{"formula": "rock-salt PbTe", "case": "uniaxial strain ε = -1.2% along [001]", "xc": "CHGNet 0.3.0 (machine-learned potential)", "remark": "without LO-TO splitting", "highest phonon wavenumber at q = 0 (without LO–TO splitting) [cm^-1]": 30, "experiment": "unstrained PbTe (Fm-3m): highest zone-centre phonon = 31.69 cm⁻¹ (300 K, zone-centre TO phonon)"}
{"formula": "HfRuPdSi2", "sg": "I-4m2", "xc": "PET-OMat-S (machine-learned potential)", "remark": "without LO-TO splitting", "highest phonon wavenumber at q = 0 (without LO–TO splitting) [cm^-1]": 548}
{"formula": "Al3Sb", "sg": "I4/mmm", "xc": "PBE+D3(BJ)", "remark": "doubtful: differences from other cells or methods may come from unequal k-meshes, smearings or other settings; without LO-TO splitting", "highest phonon wavenumber at q = 0 (without LO–TO splitting) [cm^-1]": 232}
{"formula": "SiCO4", "sg": "P21", "xc": "PBEsol", "remark": "without LO-TO splitting", "highest phonon wavenumber at q = 0 (without LO–TO splitting) [cm^-1]": 1223}
{"formula": "α-SnS", "case": "ε_biax = -1.2% in the (100) plane", "xc": "LDA", "remark": "without LO-TO splitting", "highest phonon wavenumber at q = 0 (without LO–TO splitting) [cm^-1]": 272}
{"formula": "ordered In0.75Ga0.25Te0.25Se0.75", "sg": "Pm", "xc": "PET-MAD-S 1.6+D3(BJ) (machine-learned potential)", "remark": "without LO-TO splitting", "highest phonon wavenumber at q = 0 (without LO–TO splitting) [cm^-1]": 255}
{"formula": "SnO2", "sg": "P42/nmc", "case": "P = 2 GPa", "xc": "rigid-ion Morse (force field)", "remark": "without LO-TO splitting", "highest phonon wavenumber at q = 0 (without LO–TO splitting) [cm^-1]": 774, "experiment": "SnO2 (P42/mnm) at ambient pressure: highest zone-centre phonon = 781 cm⁻¹ (Raman)"}
{"formula": "MnZnOS", "sg": "P3m1", "case": "-1.5% uniaxial strain along [0001]", "xc": "PBE", "remark": "without LO-TO splitting", "highest phonon wavenumber at q = 0 (without LO–TO splitting) [cm^-1]": 436}
{"formula": "YBi2O4Cl", "sg": "P4/mmm", "xc": "PBEsol", "remark": "without LO-TO splitting", "highest phonon wavenumber at q = 0 (without LO–TO splitting) [cm^-1]": 533}
{"formula": "ordered Ba0.5Sr0.5TiO3", "sg": "Cm", "case": "ε_biax = -1% in the (001) plane", "xc": "MACE-MPA-0+D3(BJ) (machine-learned potential)", "remark": "without LO-TO splitting", "highest phonon wavenumber at q = 0 (without LO–TO splitting) [cm^-1]": 775}
{"formula": "In3Au2CuSn6", "sg": "P-3m1", "xc": "PET-OMat-S (machine-learned potential)", "remark": "without LO-TO splitting", "highest phonon wavenumber at q = 0 (without LO–TO splitting) [cm^-1]": 150}
{"formula": "Mo2Fe2N", "sg": "P4/mmm", "xc": "MACE-MPA-0 (machine-learned potential)", "remark": "without LO-TO splitting", "highest phonon wavenumber at q = 0 (without LO–TO splitting) [cm^-1]": 495}